DFT results

crystal  symmetry  system  method  volume [Å³/atom]  measured
GeSc2Te4  I-4m2, no. 119  -  MACE-MPA-0 (machine-learned potential)  30  -
trizinc diarsenide  Pn-3m, no. 224  -  PET-MAD-S 1.6 (machine-learned potential)  20  volume 19.61 Å³/atom (diffraction)
PbSiGe2  P3m1, no. 156  -  PBE  27  -
hcp elemental magnesium  P63/mmc, no. 194  under biaxial strain of +1% in the (0001) plane  PET-OMAD-S (machine-learned potential)  23  unstrained Mg (P63/mmc): volume 23.24 Å³/atom (diffraction)
MnFe3  R-3m, no. 166  under biaxial strain of +0.5% in the (11-20) plane  PET-OMat-S (machine-learned potential)  11  -
cubic gallium mononitride  -  under biaxial strain of +2% in the (110) plane  PBEsol  12  unstrained GaN (P63mc): volume 11.52 Å³/atom (diffraction)
Cd6SSe5  P3m1, no. 156  -  AM05  28  -
rutile (titanium(IV) oxide)  -  under uniaxial strain of -1% in the [100] direction  revPBE  11  unstrained TiO2 (P42/mnm): volume 10.40 Å³/atom (diffraction)
Al3P2As  P3m1, no. 156  under uniaxial strain of -1.5% in the [0001] direction  PBE  22  -
CdHgZn2S4  P3m1, no. 156  under biaxial strain of +2.4% in the (0001) plane  SevenNet-0 (machine-learned potential)  24  -
GeSb2S4  R-3m, no. 166  -  LDA  21  -
hexagonal cesium cadmium tribromide  -  -  r²SCAN  35  CsCdBr3 (P63mc): volume 34.87 Å³/atom (293 K, diffraction)